Calculated properties

In experiments on CuFeO2 (delafossite, R-3m), the density is 5.52 g/cm³ (synthetic). Within r2SCAN+U, CuFeO2 [P3m1] is found to have a density of 5.25 g/cm³ and an energy above competing phases of 233 meV/atom. Within DFT-r2SCAN, Sc3Sn4B [P-1] is found to have a density of 6.19 g/cm³, an energy above competing phases of 113 meV/atom, a cohesive energy of 4.41 eV/atom and a states at Fermi level of 0.66 per eV per atom. Within r2SCAN+rVV10, Al2 Ge1 Si1 Te6 [P1, triclinic] is found to have an energy of formation of -0.3 eV per atom. rhodium beryllium silicide (Rh40Be19Si21) [I4/m, tetragonal] was studied in DFT-r2SCAN, where its shear modulus equals 103 GPa and its Young's modulus equals 273 GPa. The (100) surface of B3 Cs1 N6 Ra4 [Im-3m, cubic] was studied in DFT-r2SCAN, where its surface energy equals 0.5 J/m². Within r2SCAN+rVV10, silver titanium sulfide (Ag5TiS4) [P-1, triclinic] (remark: the magnetic order is undecided) is found to have a largest atomic moment of 0.42 μB, a magnetisation of 0.03 T, a size of the spin polarisation at Fermi level of 96 % and a lead of parallel spins over the best other order of 0.0 meV per magnetic atom. lanthanum yttrium hafnium selenide (LaYHfSe5) [P2_12_12_1, orthorhombic] was studied in r2SCAN+rVV10, where its net moment equals 0.0 μB per atom. Al3O3N [R-3m] was studied in DFT-r2SCAN, where its volume equals 9 Å³ per atom. Within DFT-r2SCAN, strontium cadmium aluminum fluoride (SrCdAlF7) [P4mm, tetragonal] is found to have a volume of 13 Å³ per atom. Within DFT-HSE06, B3 F21 Mg2 Si2 [P3, trigonal] is found to have a theoretical band gap of 9.2 eV. Within DFT-r2SCAN, yttrium titanium rhodium hydride (YTiRh2H12) [R-3m, rhombohedral] is found to have an energy of formation of -0.2 eV per atom. In experiments on MgCuSn (F-43m), the volume is 20.09 Å³/atom (diffraction). Within DFT-r2SCAN, the Mg-Cu-Sn compound MgCuSn [F-43m, cubic] is found to have a volume of 20 Å³ per atom. Se1 Te1 [P1, triclinic] was studied in r2SCAN+rVV10, where its net moment equals 0.0 μB per atom. Rb2NiAs2 [Cmcm] was studied in DFT-HSE06, where its theoretical least direct gap equals 1.58 eV and its theoretical band gap with spin-orbit coupling equals 1.54 eV. Within r2SCAN+rVV10, sodium silver palladium telluride (Na7AgPd4Te8) [Cm, monoclinic] is found to have an energy of formation of -0.7 eV per atom. Within r2SCAN+DMFT at 600 K with a fixed double counting, MoSi2-type FeAl2 [I4/mmm, tetragonal] (double counting: fixed, bands: r2scan, kelvin: 600) is found to have a magnetic ions' share of the states at the poorer edge of the gap by DMFT, taken as 0 if there is no gap or a wide band sets it of 0.00 %.